Computed values

* Nb<sub>6</sub>SnSe<sub>8</sub> (P-3): r²SCAN bulk modulus B<sub>0</sub> 88 GPa
* NiSrH<sub>3</sub> (Cmcm): r²SCAN bulk modulus B<sub>0</sub> 56 GPa
* VCu<sub>2</sub>NaO<sub>4</sub> (Pmn2<sub>1</sub>): r2SCAN+U bulk modulus B<sub>0</sub> 85 GPa
* PbPtO2 (Imma): r2SCAN+rVV10 bulk modulus B<sub>0</sub> 108 GPa
* ε-Cu<sub>15</sub>Si<sub>4</sub>: r²SCAN bulk modulus B<sub>0</sub> 164 GPa
* Pb3Sn (P63/mmc): r2SCAN+rVV10 bulk modulus B<sub>0</sub> 49 GPa
* TiHfLa<sub>2</sub>O<sub>4</sub>N<sub>2</sub> (Pc): r²SCAN bulk modulus B<sub>0</sub> 175 GPa
* VO2(B) (C2/m): r²SCAN bulk modulus B<sub>0</sub> 172 GPa [experiment: VO2 (C2/m): bulk modulus = 129.1 GPa (nanostructure, X-ray diffraction in a diamond anvil cell)]
* Sc2Mg7N (P-3m1): r²SCAN bulk modulus B<sub>0</sub> 52 GPa
* Mg2Ni3Cd3 (P4/mmm): GGA-PBEsol bulk modulus B<sub>0</sub> 86 GPa
* Ag<sub>2</sub>GeS<sub>3</sub> (Cmc2<sub>1</sub>): r²SCAN bulk modulus B<sub>0</sub> 56 GPa
* Al<sub>8</sub>Bi<sub>3</sub>La<sub>5</sub>O<sub>24</sub> (R3): r²SCAN bulk modulus B<sub>0</sub> 183 GPa
* PtTe<sub>5</sub> (P-3m1): r2SCAN+D4 bulk modulus B<sub>0</sub> 32 GPa
* Ag<sub>2</sub>SiO<sub>3</sub> (P2<sub>1</sub>2<sub>1</sub>2<sub>1</sub>): r²SCAN bulk modulus B<sub>0</sub> 78 GPa
* Ni<sub>4</sub>Mg<sub>4</sub>GeSb<sub>3</sub> (P-43m): r2SCAN+rVV10 bulk modulus B<sub>0</sub> 97 GPa
* M'-type TaErO<sub>4</sub>: r²SCAN bulk modulus B<sub>0</sub> 163 GPa